Simulation summary

HSE06 hybrid DFT gives a neutral Pd vacancy in CaPd2Sn in Pmmn (32-atom cell) a D(E) averaged from about 0.4 eV below to about 0.4 eV above E$_{F}$ of 0.346 states/eV per atom. r²SCAN+SOC predicts that neutral Ga$_{\mathrm{Pd}}$ (site 2 of 3) in Ba$_{2}$Pd$_{4}$GaSb$_{3}$ (barium palladium gallium antimonide) in P-4m2 (30-site supercell) has a D(E) averaged from about 0.4 eV below to about 0.4 eV above E$_{F}$ of 0.463 states/eV per atom. DFT-LDA gives Ba$_{2}$SrAlO (barium strontium aluminum oxide) in P4/mmm a calculated bandgap of 0.00 eV. HSE03 predicts that the (110) face of OsSbTe in P2$_{1}$/c (thickness t = 8.9 Å) (remark: doubtful: it includes the strain energy of another functional's geometry) has an E$_{surf}$ of 1.60 J/m^2. HSE06 hybrid DFT predicts that the (0001) face of intermetallic Ni$_{3}$AuBi$_{8}$ in R-3 (thickness t = 7.5 Å) (remark: doubtful: the cells may differ in a second way, such as a distortion that only some of them made, so their differences needn't come from the stated change) has a D(E) averaged from about 0.2 eV below to about 0.2 eV above E$_{F}$ of 0.390 states/eV per atom. HSE06 hybrid DFT predicts that Au$_{\mathrm{Sn}}$ in SrSn$_{2}$As$_{2}$ (strontium tin arsenide) in R-3m (site fraction 1/14) has a calculated widest band gap in the vicinity of the Fermi level of 0.326 eV and a calculated HOMO-LUMO gap of 0.000 eV. rMS-RPBEl gives Nb$_{2}$Se$_{3}$ (niobium selenide) in P3m1 a D(E) averaged from about 0.2 eV below to about 0.2 eV above E$_{F}$ of 0.457 states/eV per atom. r2SCAN meta-GGA gives P$_{\mathrm{O}}$ in CaNi$_{3}$O$_{4}$ (calcium nickel oxide) in Pm-3n (site fraction 1/16) a unit-cell parameter a of 5.471 Å, an average distance from the impurity site to the 3 nearest atoms of 2.061 Å and a ΔV/V (per-atom volumes) of 4.158 %. DFT (PBEsol) predicts that intermetallic CoPdNi$_{3}$ in Cm has a cell volume per atom of 11.4 Å^3/atom. Measurements on undoped CdSnO3 (Pnma) find a band gap of 3.0 eV (powder). r²SCAN+D3(BJ) gives V substituting for Sn in CdSnO3 in Pnma (1 in 8) a calculated widest band gap in the vicinity of the Fermi level of 1.293 eV and a calculated HOMO-LUMO gap of 0.433 eV. HSE06 hybrid DFT gives Pd13Si2 in P-1 a D(E) averaged from about 0.4 eV below to about 0.4 eV above E$_{F}$ of 0.467 states/eV per atom. PBEsol+DMFT predicts that Pd$_{\mathrm{Ni}}$ in wolframite NiO$_{4}$W (25% Pd substitution) (remark: not the ground state) has a maximum dynamically screened moment of a d shell in the paramagnetic state of 1.862 Bohr magnetons and a highest instantaneous on-site magnetic moment of the d electrons of 1.903 Bohr magnetons. r2SCAN meta-GGA predicts that a neutral Ti vacancy (next to 5 C and 1 N) in Ti2NbC2N in I4mm (30-atom cell) has an average outward displacement of the defect's nearest neighbors of 0.068 Å and a maximum displacement of a host atom from its unrelaxed position of 0.103 Å. HSE06 hybrid DFT predicts that HfZr$_{5}$AlSb$_{2}$ (hafnium zirconium aluminum antimonide) in Amm2 has a D(E) averaged from about 0.4 eV below to about 0.4 eV above E$_{F}$ of 0.301 states/eV per atom. HSE06 hybrid DFT gives the (110) surface of TaNbMoMn in F-43m (11.0 Å film) a calculated bandgap of 0.00 eV. r2SCAN meta-GGA gives GaB4As2P2Sb in P1 (remark: doubtful) an electron effective mass m* of 0.30 m_e. WC predicts that intermetallic TiNi$_{4}$ in I4/m has a D(E) averaged from about 0.4 eV below to about 0.4 eV above E$_{F}$ of 1.251 states/eV per atom. rVV10 predicts that neutral V$_{\mathrm{Mo}}$ (next to 5 Se and 1 Te) in Mo$_{2}$Se$_{7}$Ta$_{2}$Te in Pm (24-site supercell, all Δμ = 0 relative to the elemental phases) has a ΔE$_{f}$ of 2.68 eV. DFT-LDA gives the (110) surface of BiF3 in Cmcm (13.7 Å film) (remark: doubtful: it includes the strain energy of another functional's geometry) an E$_{surf}$ of 0.57 J/m^2. r2SCAN meta-GGA gives the (101) surface of SrRhGa in P4/nmm (3.7 Å film) a WF of 3.17 eV. PET-MAD-S 1.6 (machine-learned potential) predicts that CdHgSe$_{2}$Te$_{2}$Zn$_{2}$ in Pm has a cell volume per atom of 28.8 Å^3/atom. r2SCAN meta-GGA gives Mg$_{\mathrm{Sc}}$ (14-fold site) in intermetallic Sc$_{3}$VRu$_{4}$ in P4/mmm (site fraction 1/12) a D(E) averaged from about 0.4 eV below to about 0.4 eV above E$_{F}$ of 0.587 states/eV per atom. HSE06 hybrid DFT predicts that a (11-20) slab of Cl$_{2}$HRb$_{3}$ (around 9 Å thick, {110} surface in the parent cubic setting, substitutional K on the outermost Rb sites) has a calculated bandgap of 3.63 eV. r2SCAN meta-GGA predicts that Zr3AlCN in P-3m1 has a D(E) averaged from about 0.4 eV below to about 0.4 eV above E$_{F}$ of 0.362 states/eV per atom. HSE06 hybrid DFT predicts that the (001) face of intermetallic CaAuAl$_{2}$ in Cmcm (thickness t = 14.0 Å) has a WF of 4.14 eV. HSE06 hybrid DFT predicts that neutral Cu$_{\mathrm{Pt}}$ in intermetallic WPt$_{4}$Cu$_{3}$ in C2/m (32-site supercell) has a D(E) averaged from about 0.4 eV below to about 0.4 eV above E$_{F}$ of 0.337 states/eV per atom. HSE06 hybrid DFT gives the (001) face of intermetallic LaIrZn in Pnma (thickness t = 12.3 Å) a calculated bandgap of 0.00 eV. r2SCAN meta-GGA predicts that Br$_{6}$CsGeSb in P312 has an E$_{form}$ of -1.07 eV per atom. HSE06 hybrid DFT predicts that the (110) face of AsBiSe in Pnma (thickness t = 7.0 Å) has an EA of 4.22 eV. HSE06 hybrid DFT gives neutral Cd$_{\mathrm{i}}$ in MgCdZn$_{4}$O$_{6}$ (magnesium cadmium zinc oxide) in P3 (36-site supercell, all Δμ = 0 relative to the elemental phases) (remark: doubtful: it includes the strain energy of another functional's geometry) a ΔE$_{f}$ of 5.09 eV. Experimentally, KCo2Se2 (I4/mmm) has an ordered moment of 0.72 μB (single crystal, for Co, SQUID-VSM magnetisation). DFT (PBEsol) predicts that KCo$_{2}$Se$_{2}$ (potassium cobalt selenide) in I4/mmm has a stiffness matrix element C13 of 31.77 GPa, a stiffness matrix element C33 of 56.37 GPa, a stiffness matrix element C44 of 24.80 GPa, a largest on-site spin moment of 0.776 Bohr magnetons, a ν$_{H}$ of 0.256 and a polycrystalline longitudinal sound velocity of 3.977 km s⁻¹. DFT-LDA gives TaMoWReSe8 in Pmm2 a D(E) averaged from about 0.4 eV below to about 0.4 eV above E$_{F}$ of 0.430 states/eV per atom.